First-principles data

orthorhombic Mn2HS in Cmcm | DFT (r2SCAN) | E_f -0.5 eV per atom
monoclinic BeB2O4 in Pc | DD-r²SCANH | smallest vertical gap relative to the band gap Eg, both from DD-r2SCANH 0.11 eV
Rb3ReO5 in P3121 | r²SCAN0 | average volume per atom 19 Å³ per atom
Ge2Te3 in P-3m1 | optB86b-vdW | magnetic moment 0.0 μ_B/atom
rhombohedral CdInTeI in R3m, temperature: 300 | Boltzmann equation in r²SCAN+rVV10 | average phonon broadening relative to mode frequency at room temperature from the BTE with the r2SCAN functional 8.00 %
monoclinic Cr3ReB8 in Pm | DFT (r2SCAN) | E_f -0.3 eV per atom
orthorhombic Sr2AuO3 in Immm | DFT (r2SCAN) | average volume per atom 16 Å³ per atom
cubic strontium manganite | DFT (r2SCAN) | average volume per atom 11 Å³ per atom [experiment: SrMnO3 (P63/mmc): volume = 11.64 Å³/atom (diffraction)]
cubic dititanium nitride in Fd-3m | DFT (r2SCAN) | ρ 4.92 g/cm3 | formation energy with respect to competing phases 90 meV per atom | cohesive energy Ec 6.09 eV per atom | total density of states (TDOS) at EF 0.76 per eV per atom [experiment: Ti2N (P42/mnm): density = 4.913 g/cm³ (X-ray density)]
trigonal Sc2SCl2(0001) in P-3m1 | r²SCAN+rVV10 | WF 4.1 eV
CuHg2GaS4 in I-42m | hybrid DFT (HSE06) | E_f -0.5 eV per atom
β-TiCu3 | r²SCAN, from the Fermi surface | average plasma frequency 3.75 eV
triclinic KP3 in P1 | LAK | E_f -0.4 eV per atom
columbite magnesium niobate(0 1 0) | DFT (r2SCAN) | valence band maximum below the vacuum level 7.8 eV
cubic SiOS in I-43m | DFT (r2SCAN) | magnetic moment 0.0 μ_B/atom
orthorhombic Hf2OsBeB in Pmc21 | a learned potential, harmonic, on a structure that the potential relaxed and DFT didn't | wavenumber of the lowest-lying q = 0 optical phonon computed with an ML potential (negative for an unstable mode) 88 cm-1 | highest Γ-point phonon frequency without LO-TO splitting (machine-learning potential) 629 cm-1 | minimum phonon frequency over cell-doubling q-points with a machine-learned interatomic potential (negative values denote imaginary frequencies) 79 cm-1 | largest imaginary phonon frequency from a machine-learning potential (given as negative, 0 if none) 0 cm-1 | maximum phonon frequency (machine-learning potential) 636 cm-1 | mean phonon frequency ⟨ω⟩ (MLIP) 299 cm-1